Simulation summary

Hg$_{3}$BeTe$_{4}$ (I-42m) was studied in r²SCAN+rVV10, where its calculated minimum vertical gap between the valence and conduction bands equals 0.45 eV and its bandgap calculated with spin–orbit coupling (SOC) equals 0.20 eV.
Within r²SCAN, CsPu$_{2}$F$_{7}$ (Cmmm) is found to have a calculated minimum vertical gap between the valence and conduction bands of 1.24 eV and a bandgap calculated with spin–orbit coupling (SOC) of 0.97 eV.
perovskite MnSnO$_{3}$ (Pnma) was studied in HSE06, where its calculated minimum vertical gap between the valence and conduction bands equals 2.51 eV and its bandgap calculated with spin–orbit coupling (SOC) equals 2.48 eV.
Li4Mn3Cr(PO4)4 (Pm) was studied in HSE06, where its calculated minimum vertical gap between the valence and conduction bands equals 3.73 eV.
Within HSE06, BiSb$_{3}$Te$_{6}$ (R3m) is found to have a calculated minimum vertical gap between the valence and conduction bands of 0.54 eV, a bandgap calculated with spin–orbit coupling (SOC) of 0.12 eV and a calculated E$_{g}$^dir (with SOC) of 0.16 eV. As measured, BiSb3Te6 (alloy, R-3m) has a band gap of 0.17 eV (FTIR absorption edge).
Cs$_{2}$NaNbBr$_{6}$ (Fm-3m) was studied in r²SCAN+rVV10, where its calculated minimum vertical gap between the valence and conduction bands equals 0.62 eV.
Tl$_{2}$Sr$_{3}$Br$_{8}$ (C2/m) was studied in r²SCAN+rVV10, where its calculated minimum vertical gap between the valence and conduction bands equals 4.54 eV and its bandgap calculated with spin–orbit coupling (SOC) equals 4.02 eV.
NaNdTe$_{2}$ (R-3m) was studied in HSE06 (remark: 4f levels left out), where its calculated minimum vertical gap between the valence and conduction bands equals 2.74 eV, its bandgap calculated with spin–orbit coupling (SOC) equals 1.42 eV and its calculated E$_{g}$^dir (with SOC) equals 2.49 eV.
Ag4SeS (I41md) was studied in HSE06, where its calculated minimum vertical gap between the valence and conduction bands equals 0.90 eV and its bandgap calculated with spin–orbit coupling (SOC) equals 0.88 eV.
Within HSE06, Ca$_{3}$AgHf$_{3}$F$_{20}$ (P6$_{3}$/m) is found to have a calculated minimum vertical gap between the valence and conduction bands of 2.84 eV.
Within r²SCAN+rVV10, TlH$_{3}$Cl$_{6}$ (R3m) is found to have a calculated minimum vertical gap between the valence and conduction bands of 2.21 eV and a bandgap calculated with spin–orbit coupling (SOC) of 2.11 eV.
Within HSE06, CaNiH$_{4}$ (Cmcm) is found to have a calculated minimum vertical gap between the valence and conduction bands of 1.21 eV.
Within HSE06, SrSbF$_{7}$ (P-1) is found to have a calculated minimum vertical gap between the valence and conduction bands of 6.25 eV, a bandgap calculated with spin–orbit coupling (SOC) of 6.25 eV and a calculated E$_{g}$^dir (with SOC) of 6.25 eV.
Sn$_{2}$P$_{2}$S$_{6}$ (P2$_{1}$/c) was studied in GW (G0W0 from r²SCAN), where its calculated minimum vertical gap between the valence and conduction bands equals 2.98 eV, its quasiparticle weight at the valence band maximum equals 0.77, its QP renormalization factor Z$_{CBM}$ equals 0.79, its bandgap calculated with spin–orbit coupling (SOC) equals 2.79 eV and its calculated E$_{g}$^dir (with SOC) equals 2.95 eV.
Within r²SCAN+rVV10, CsKCaI$_{4}$ (I4mm) is found to have a calculated minimum vertical gap between the valence and conduction bands of 4.18 eV and a bandgap calculated with spin–orbit coupling (SOC) of 3.86 eV.
Within r²SCAN, Er$_{3}$CoGaS$_{7}$ (P6$_{3}$) (remark: 4f levels left out) is found to have a calculated minimum vertical gap between the valence and conduction bands of 0.70 eV.